Calculated properties

L12 Rh₃V by MACE-MPA-0 (machine-learned potential) -> average volume per atom 13.9 Å³/atom; vs observed: volume 13.66 Å³/atom (diffraction)
cubic ZnPtSi [F-43m] by DFT-LDA -> average DOS within approximately ±0.2 eV of the Fermi level 0.376 states/eV per atom, average band velocity magnitude at E_F 10.33 10⁵ m/s
Cd3ZnSe4 [P3m1] by PET-OMat-S (machine-learned potential) -> formation energy per atom -0.63 eV/atom
anti-Ruddlesden-Popper Ca₄Sb₂O [I4/mmm] by DFT (PBEsol) (remark: without LO-TO splitting) -> highest Γ-point phonon frequency 342 1/cm